SOGGA gives Co₅Pd₂Ni₅ (space group No. 12) a magnetization M of 1.1 μ_B/atom.

DFT-HSE06 predicts that BaMnSb₂O₈ (space group No. 12) (spins up-up-down) has a magnetization M of 0.1 μ_B/atom.

DFT-r2SCAN gives Ca₄RuO₆ (space group No. 167) a magnetization M of 0.2 μ_B/atom.

revTPSS gives L10 FePt (space group P4/mmm) a magnetization M of 1.6 μ_B/atom. Experiment gives it a net moment of 1.7 μB/atom.

DFT-HSE06 gives Fe2Pt (space group Fd-3m) (spins parallel) a magnetization M of 2.1 μ_B/atom.

DFT-HSE06 predicts that Cu₂ZnVS₄ (space group No. 121) has a magnetization M of 0.1 μ_B/atom.

DFT (LDA) predicts that Pt2Co3 (space group P-3m1) has a magnetization M of 1.2 μ_B/atom.

DFT-PBEsol predicts that RbFeF6 (space group R-3m) (spins up-up-down) has a magnetization M of 0.1 μ_B/atom.

DFT-PBEsol predicts that MnGe (space group P213) (+2% biaxial strain in the (111) plane, other dimensions held) has a magnetization M of 1.0 μ_B/atom. In experiments on unstrained MnGe (cubic B20 (FeSi type), P213), the saturation moment per atom is 1 μB (ceramic, high-field magnetisation).

DFT-r2SCAN gives Sr₂FeO₃H (space group No. 71) a magnetization M of 0.6 μ_B/atom.

MGGAC predicts that Mo2VSe6 (space group C2/m) has a magnetization M of 0.1 μ_B/atom.

rVV10 gives CrTeBr (space group No. 160) a magnetization M of 1.0 μ_B/atom.

rVV10 gives W₂VSnS₈ (space group No. 44) a magnetization M of 0.1 μ_B/atom.

DFT-PBEsol predicts that LaCoGe (space group No. 129) (spins alternating (110) planes) has a magnetization M of 0.0 μ_B/atom.

optB88-vdW gives Co₂Pt₅Ni₃ (space group No. 12) (+1.6% biaxial strain in the (001) plane) a magnetization M of 0.8 μ_B/atom.

DFT-HSE06 gives Heusler MnCo₂Si (space group No. 225) (-1.2% biaxial strain in the (001) plane) a magnetization M of 1.3 μ_B/atom. When unstrained MnCo2Si (Fm-3m) is measured, the saturation moment per atom is 1.225 μB.